Calculated properties

CuCoCaSi2 (space group I-4m2, #119) by DFT-LDA -> D(E) averaged from about 0.2 eV below to about 0.2 eV above EF 0.656 states/eV per atom
Fe2YLaCSi2 (space group Cm, #8) by DFT (PBEsol) -> average volume per atom 16 Å³/atom
Sn2ZnSSe2 (space group Cmc21) by PET-MAD-S 1.6 (machine-learned potential) -> average volume per atom 28 Å³/atom
AlHg4Hf5 (space group P4/mmm, #123) by HSE06 hybrid DFT -> computed energy gap 0.0 eV
Zr2NbC2 (space group Immm, #71) by HSE06 hybrid DFT -> elastic Debye temperature θD 537.5 K
Ga2S2ClI (space group Pmm2, #25) by SCAN+rVV10 (remark: doubtful) -> hole effective mass (harmonic mean over directions) 0.483 m0
AgIrHf (space group Cmcm, #63) by HSE06 hybrid DFT (remark: without LO-TO splitting) -> ω_max(Γ) 243 cm⁻¹
cubic potassium hexachlorostannate (space group Fm-3m, #225), (001)-plane biaxial strain: +1% by PET-OMat-S (machine-learned potential) -> average volume per atom 30 Å³/atom; vs experimental value: unstrained K2SnCl6 (Fm-3m): volume 27.45 Å³/atom (diffraction)
Cu4U2P5 (space group I4/mmm, #139) by PBEsol+D3(BJ) -> magnetization M 0.2 μB/atom
KAgC2N2 (space group R-3m) by r2SCAN meta-GGA -> E_form -0.1 eV/atom; vs experimental value: KAgC2N2 (P-31c): formation enthalpy -16.3 kJ/mol (298.15 K)
Pb2Li2YCa (space group P-3m1, #164) by DFT (PBEsol) -> average volume per atom 24 Å³/atom
MoPO5 (space group C2/c, #15), at 4 GPa by PET-OMat-S (machine-learned potential) -> average volume per atom 12 Å³/atom; vs experimental value: MoPO5 (Cc) at ambient pressure: volume 12.23 Å³/atom (300 K, diffraction)
Y5S6 (space group C2/m, #12), +3.38% [010]/[001] shear strain by PET-OMat-S (machine-learned potential) -> strain energy Es 3.575 meV per atom, τ 1.489 GPa
AlMo3 (space group Fm-3m) by DFT (PBEsol) -> lowest Γ-point phonon frequency excluding acoustic modes (imaginary reported as negative) 171.0 cm⁻¹
SnAlZr6C2 (space group Fm-3m, #225) by SOGGA -> average volume per atom 18 Å³/atom
Mg2Pb2SSe3 (space group P4mm, #99) by DFT (PBEsol) -> computed energy gap 0.9 eV